Calculated properties

Li3SbS4 in P-43m, ε_biax = +1% in the (001) plane, all other strains zero / PBEsol (remark: doubtful) / εs: 7.1
Sr2AgGa3 in P-6m2 / HSE06 / DOS near EF (about ±0.2 eV): 0.604 states/eV per atom
PtNiGeSi in Pmm2, external pressure of 5 GPa / r2SCAN / maximum distance from Pt to its first-shell neighbors: 2.830 angstrom / relative volume change: -3.011 %
PbCd3Te4 in Cm / PBEsol / minimum optical phonon frequency ω_min at the Γ point (imaginary modes negative): 21.52 1/cm
ordered PbSe0.8Te0.2 in R-3m, -1% (0001) biaxial strain / r2SCAN (remark: without LO-TO splitting) / highest optical phonon frequency at Γ: 150 1/cm
Ga2AlBSb4 in P3m1, +2% (0001) biaxial strain / r2SCAN / V/N: 27.2 Å³/atom
Ruddlesden–Popper Sr3Ti2O7 in I4/mmm / r2SCAN+D3(BJ) (remark: without LO-TO splitting) / highest optical phonon frequency at Γ: 699 1/cm
Y2S2Se in Immm, +2.25% shear, axes [010] and [100] / HSE06 / computed direct band gap: 3.173 eV
YVO4 in Cmcm / PBEsol / computed direct band gap: 3.285 eV; vs lab value: YVO4 (I41/amd): optical gap = 3.7 eV (powder, 295 K, inflection point of the photoluminescence excitation edge)
ordered Ga0.5Al0.5P0.5Sb0.5 in Pmm2, +2% (010) biaxial strain / PET-MAD-S 1.6 (machine-learned potential) / strain energy Es: 7.394 meV/atom / ⟨σ∥⟩ (tension positive): 2.391 GPa
IrAsS in Pca21 / rev-vdW-DF2 (remark: doubtful: it includes the strain energy of another functional's geometry) / ΔHf: -0.61 eV atom⁻¹
TaSi3CGe3 in Pmm2 / r2SCAN / ΔHf: 0.26 eV atom⁻¹
RbHSe in P-1 / PBEsol / maximum zone-centre phonon frequency ω_max of the modelled cell: 2276 1/cm
Nb3Se2Te4 in P3m1, at 2 GPa / r2SCAN+rVV10 / computed band gap: 0.00 eV
Cs2SnS2O8 in R-3m / RS-DDH / computed direct band gap: 6.678 eV
VGeW in I4mm / SevenNet-l3i5 (machine-learned potential) / minimum optical phonon frequency ω_min at the Γ point (imaginary modes negative): 120.7 1/cm
TaRhPt in P63/mmc / HSE06 / ΔHf: -0.76 eV atom⁻¹
B2 RhIn, -0.8% (110) biaxial strain / r2SCAN / V/N: 16.3 Å³/atom; vs lab value: unstrained RhIn (Pm-3m): volume = 16.32 Å³/atom (diffraction)
TaN2F4 in P-1 / LDA (remark: doubtful: it includes the strain energy of another functional's geometry) / ΔHf: -2.13 eV atom⁻¹
CaAg2SiSe4 in I222 / r2SCAN+D3(BJ) / computed band gap: 0.37 eV
CaCuF6 in R-3, -1.6% (0001) biaxial strain / r2SCAN+D3(BJ)-ATM / total magnetic moment per atom: 0.12 Bohr magnetons per atom
Ag3CuAl4 in P4/mmm / HSE06 (remark: without LO-TO splitting) / highest optical phonon frequency at Γ: 242 1/cm
Pb3Sn2SeTe4 in I4mm, external pressure of 3 GPa / HSE06 / computed direct band gap: 0.229 eV
K2SnHfSe4 in P2/m, +2.25% shear, axes [100] and [010] / PBEsol (remark: without LO-TO splitting) / highest optical phonon frequency at Γ: 181 1/cm
RuPtAl2 in P4/mmm / HSE06 (remark: without LO-TO splitting) / highest optical phonon frequency at Γ: 338 1/cm
RbCd2BO3Br2 in R32 / PBEsol / electron band mass: 0.45 m_e
Sn2OBr2 in C2/m / mBEEF (remark: doubtful: it includes the strain energy of another functional's geometry) / ΔHf: -1.05 eV atom⁻¹
CuNiSn4 in R-3m / revTPSS / DOS near EF (about ±0.2 eV): 0.369 states/eV per atom
ZrTiPd in I4mm / HSE06 (remark: doubtful: it includes the strain energy of another functional's geometry) / ΔHf: -0.51 eV atom⁻¹
YGe2 in I4/mmm / PET-OMAD-S (machine-learned potential) / minimum optical phonon frequency ω_min at the Γ point (imaginary modes negative): 109.8 1/cm
Sc2Ru3In in Cmmm / PET-MAD-S 1.6 (machine-learned potential) (remark: without LO-TO splitting) / highest optical phonon frequency at Γ: 257 1/cm
NbMo2Se2Te4 in P3m1 / rVV10 (remark: without LO-TO splitting) / highest optical phonon frequency at Γ: 271 1/cm